Simulation summary

cubic Os₄CeP₁₂ [Im3̄] by HSE06+D3 → isotropic shear modulus 138 GPa, isotropic Young's modulus 342 GPa, isotropic Poisson's ratio 0.237, elastic constant C11 405 GPa, elastic constant C12 122 GPa, elastic constant C13 122 GPa
NaBH4 [P42/nmc] by BEEF-vdW → isotropic shear modulus 9.79 GPa, isotropic Young's modulus 25.1 GPa, isotropic Poisson's ratio 0.281
delafossite CrPdO₂ by BLYP → isotropic shear modulus 63.8 GPa, isotropic Young's modulus 168 GPa, isotropic Poisson's ratio 0.318, elastic constant C11 210 GPa, elastic constant C12 87.0 GPa, elastic constant C13 113 GPa
ZnAl2O4 spinel [Fd-3m] by PBE+D3 → isotropic shear modulus 102 GPa, isotropic Young's modulus 261 GPa, isotropic Poisson's ratio 0.279, elastic constant C11 282 GPa, elastic constant C12 154 GPa, elastic constant C13 154 GPa [measured: shear modulus 95.1 GPa (gahnite, Voigt-Reuss-Hill average, Brillouin scattering), Young's modulus 282 GPa (polycrystal), C11 295 GPa (spinel, single crystal, 298 K, Brillouin scattering), C12 163 GPa (spinel, single crystal, 298 K, Brillouin scattering)]
Tl [P63/mmc] by PBE+D3 → isotropic shear modulus 7.64 GPa, isotropic Young's modulus 21.3 GPa, isotropic Poisson's ratio 0.392, elastic constant C11 39.9 GPa, elastic constant C12 30.2 GPa, elastic constant C13 25.5 GPa [measured: shear modulus 2.8 GPa (hexagonal), Young's modulus 7.94 GPa (hcp), Poisson's ratio 0.454 (hcp), C11 40.8 GPa (hexagonal, single crystal, 298 K, adiabatic), C12 36.6 GPa (α-Tl, hcp), C13 29 GPa (single crystal, 300 K, ultrasonic pulse-echo)]
rocksalt zirconium(IV) carbide [Fm3̄m] by vdW-DF3-opt2 → isotropic shear modulus 168 GPa, isotropic Young's modulus 406 GPa, isotropic Poisson's ratio 0.207, elastic constant C11 488 GPa, elastic constant C12 102 GPa, elastic constant C13 102 GPa [measured: shear modulus 173 GPa (298 K), Young's modulus 400 GPa (298 K), Poisson's ratio 0.2 (face-centred cubic), C11 472 GPa (cubic, single crystal, 298 K), C12 99 GPa (rock salt, single crystal)]
monoclinic Mg₇Si₄O₁₆H₂ [C2] by HSEsol → isotropic shear modulus 97.3 GPa, isotropic Young's modulus 240 GPa, isotropic Poisson's ratio 0.235
CrLiGe₂O₆ pyroxene by r²SCANh → isotropic shear modulus 66.5 GPa, isotropic Young's modulus 167 GPa, isotropic Poisson's ratio 0.254, elastic constant C11 210 GPa, elastic constant C12 87.5 GPa, elastic constant C13 70.5 GPa
triclinic NaCaB₅O₆(OH)₆·5H₂O [P1̄] by BLYP → isotropic shear modulus 15.4 GPa, isotropic Young's modulus 38.7 GPa, isotropic Poisson's ratio 0.257, elastic constant C11 61.5 GPa, elastic constant C12 10.6 GPa, elastic constant C13 10.5 GPa
CsCl-type ammonium chloride [P4̄3m] by HSE06+D3 → isotropic shear modulus 14.8 GPa, isotropic Young's modulus 37.5 GPa, isotropic Poisson's ratio 0.267, elastic constant C11 48.8 GPa, elastic constant C12 15.7 GPa, elastic constant C13 15.7 GPa
rocksalt silver monochloride [Fm3̄m] by revPBE → isotropic shear modulus 5.01 GPa, isotropic Young's modulus 14.3 GPa, isotropic Poisson's ratio 0.427, elastic constant C11 36.7 GPa, elastic constant C12 30.5 GPa, elastic constant C13 30.5 GPa [measured: shear modulus 7.1 GPa, Young's modulus 20 GPa, Poisson's ratio 0.4 (face centered cubic), C11 60.1 GPa (NaCl type, single crystal, 298 K), C12 36.2 GPa (NaCl type, single crystal, 298 K)]
hexagonal V₆BaO₁₁ [P6₃/mmc] by revPBE → isotropic shear modulus 85.9 GPa, isotropic Young's modulus 221 GPa, isotropic Poisson's ratio 0.287, elastic constant C11 317 GPa, elastic constant C12 139 GPa, elastic constant C13 105 GPa
chalcopyrite ZnSnAs2 [I-42d] by PBE0 → isotropic shear modulus 36.1 GPa, isotropic Young's modulus 90.7 GPa, isotropic Poisson's ratio 0.258, elastic constant C11 93.8 GPa, elastic constant C12 46.1 GPa, elastic constant C13 46.2 GPa [measured: Young's modulus 98 GPa]
wurtzite BeO [P63mc] by revPBE+D3 → isotropic shear modulus 159 GPa, isotropic Young's modulus 384 GPa, isotropic Poisson's ratio 0.207, elastic constant C11 446 GPa, elastic constant C12 125 GPa, elastic constant C13 84.5 GPa [measured: shear modulus 165.33 GPa (wurtzite, 298 K, Hill average from single-crystal constants, ultrasonic pulse), Young's modulus 310 GPa (ceramic), Poisson's ratio 0.26 (hexagonal, ceramic, 99.5% pure), C11 470 GPa (bromellite, 298 K), C12 126.5 GPa (wurtzite, 298 K, ultrasonic), C13 88.48 GPa (wurtzite, single crystal, 298 K, adiabatic)]
langasite-type calcium tantalum gallium silicate by r²SCANh → isotropic shear modulus 42.3 GPa, isotropic Young's modulus 113 GPa, isotropic Poisson's ratio 0.336, elastic constant C11 164 GPa, elastic constant C12 78.6 GPa, elastic constant C13 81.6 GPa [measured: C11 159.8 GPa (4.2 K, ultrasonic pulse-echo), C12 83.15 GPa (4.2 K, ultrasonic pulse-echo), C13 77.6 GPa (296 K, at constant electric field)]
B27 iron monoboride by optB88-vdW → isotropic shear modulus 133 GPa, isotropic Young's modulus 346 GPa, isotropic Poisson's ratio 0.297, elastic constant C11 370 GPa, elastic constant C12 238 GPa, elastic constant C13 191 GPa [measured: Young's modulus 343 GPa (298 K), Poisson's ratio 0.15]
alpha-zirconium by r2SCAN → isotropic shear modulus 40.5 GPa, isotropic Young's modulus 106 GPa, isotropic Poisson's ratio 0.313, elastic constant C11 152 GPa, elastic constant C12 64.1 GPa, elastic constant C13 63.5 GPa [measured: shear modulus 37.5 GPa (298 K, ultrasonic sound velocities), Young's modulus 94.5 GPa (hexagonal, 298 K), Poisson's ratio 0.33 (α, hcp, polycrystal), C11 143.4 GPa (single crystal, ultrasonic), C12 74 GPa (experimental value quoted from Landolt-Börnstein), C13 65.3 GPa (single crystal, ultrasonic)]
szomolnokite (FeSO₄·H₂O) by rVV10 → isotropic shear modulus 25.2 GPa, isotropic Young's modulus 65.4 GPa, isotropic Poisson's ratio 0.300, elastic constant C11 131 GPa, elastic constant C12 60.6 GPa, elastic constant C13 36.0 GPa
rock-salt PbSe [Fm-3m] by r²SCANh → isotropic shear modulus 30.4 GPa, isotropic Young's modulus 76.5 GPa, isotropic Poisson's ratio 0.259, elastic constant C11 131 GPa, elastic constant C12 13.8 GPa, elastic constant C13 13.8 GPa [measured: shear modulus 25.3 GPa (300 K, from measured sound speeds, ultrasonic pulse-echo), Young's modulus 64.8 GPa, Poisson's ratio 0.29 (300 K, ultrasonic pulse-echo), C11 123.7 GPa (rock salt, 298 K), C12 19.3 GPa (300 K)]
monazite cerous phosphate by revPBE → isotropic shear modulus 41.7 GPa, isotropic Young's modulus 108 GPa, isotropic Poisson's ratio 0.300, elastic constant C11 208 GPa, elastic constant C12 67.5 GPa, elastic constant C13 67.6 GPa [measured: shear modulus 58 GPa (polycrystal), Young's modulus 150 GPa (polycrystal)]
cubic strontium difluoride [Fm3̄m] by OFR2 → isotropic shear modulus 40.1 GPa, isotropic Young's modulus 102 GPa, isotropic Poisson's ratio 0.276, elastic constant C11 132 GPa, elastic constant C12 48.4 GPa, elastic constant C13 48.4 GPa [measured: shear modulus 34.91 GPa (fluorite, 295 K, Hill average of single-crystal constants, ultrasonic pulse), Young's modulus 89 GPa, Poisson's ratio 0.29, C11 123.5 GPa (fluorite, single crystal, 300 K, ultrasonic), C12 45 GPa (cubic, single crystal, 298 K)]
rocksalt thulium(II) telluride, 4f states included as valence states by PBE+U → isotropic shear modulus 25.3 GPa, isotropic Young's modulus 61.8 GPa, isotropic Poisson's ratio 0.219, elastic constant C11 89.6 GPa, elastic constant C12 10.2 GPa, elastic constant C13 10.2 GPa [measured: C11 102 GPa, C12 6 GPa]
monoclinic zirconium(IV) oxide by vdW-DF3-opt2 → isotropic shear modulus 89.3 GPa, isotropic Young's modulus 228 GPa, isotropic Poisson's ratio 0.275, elastic constant C11 292 GPa, elastic constant C12 164 GPa, elastic constant C13 76.1 GPa [measured: shear modulus 96 GPa (monoclinic, polycrystal, 298 K), Young's modulus 240 GPa (monoclinic, ceramic), Poisson's ratio 0.3 (monoclinic, ceramic)]
chalcopyrite-type zinc silicon diphosphide by optB86b-vdW → isotropic shear modulus 54.3 GPa, isotropic Young's modulus 135 GPa, isotropic Poisson's ratio 0.244, elastic constant C11 138 GPa, elastic constant C12 60.3 GPa, elastic constant C13 64.8 GPa